DFT results

PdZrSb (F-43m, #216) / r²SCAN / atomic volume: 21.7 Å³ per atom [measured: PdZrSb (Pnma): volume 19.17 Å³/atom (diffraction)]